PBEsol predicts that LaScO3 (R3c) has a cell volume per atom of 13.1 Å^3/atom. In the lab, LaScO3 (Pnma) shows a volume of 13.31 Å³/atom (diffraction).
optB88-vdW predicts that 3R-NbSe₂ (R3m, rhombohedral) has a cell volume per atom of 23.0 Å^3/atom. Measurements on NbSe2 (R3m) find a volume of 21.62 Å³/atom (diffraction).
PBEsol gives Ga₂GeSe (I-42d, tetragonal) a cell volume per atom of 23.6 Å^3/atom.
PBEsol predicts that ordered Sn₀.₂₅Ge₀.₇₅ (R-3m, rhombohedral) has a cell volume per atom of 25.7 Å^3/atom.
r2SCAN+rVV10 gives MoTlOCl₄ (C2, monoclinic) (+1.5% (100) biaxial strain) a cell volume per atom of 23.9 Å^3/atom.
EAM (force field) gives MgPt5 (Cmmm) a cell volume per atom of 15.4 Å^3/atom.
PET-OMAD-S (machine-learned potential) predicts that YTlS2 (R-3m) has a cell volume per atom of 25.0 Å^3/atom.
OFR2 predicts that hexagonal MoP (+0.8% [1-100] uniaxial strain) has a cell volume per atom of 14.4 Å^3/atom. Experimentally, unstrained MoP (P-6m2) has a volume of 14.35 Å³/atom (diffraction).
HSEsol predicts that NbAl (Cmcm, orthorhombic) has a cell volume per atom of 16.4 Å^3/atom.
r2SCAN predicts that Ba3P2O2Se6 (P-3m1) has a cell volume per atom of 28.2 Å^3/atom.
LDA predicts that RbPBr6 (C2/m) (+1.5% biaxial strain in the (001) plane) has a cell volume per atom of 30.7 Å^3/atom.
GFN1-xTB (tight binding) predicts that ordered Ga₀.₇₅Al₀.₂₅N (P3m1, trigonal) (-1.2% (0001) biaxial strain) has a cell volume per atom of 12.6 Å^3/atom.
MACE-MPA-0 (machine-learned potential) predicts that HfZr₃CN₂ (Imm2, orthorhombic) has a cell volume per atom of 14.0 Å^3/atom.
HISS+SOC predicts that K2Li4PSb (Pmm2) has a cell volume per atom of 24.6 Å^3/atom.
vdW-DF3-opt1 predicts that Ge₄F₄I₃Br (Cm, monoclinic) has a cell volume per atom of 23.6 Å^3/atom.
HSE06 predicts that Ni₃AgAu₂In₆ (R-3, rhombohedral) (+1.5% (0001) biaxial strain) has a cell volume per atom of 20.3 Å^3/atom.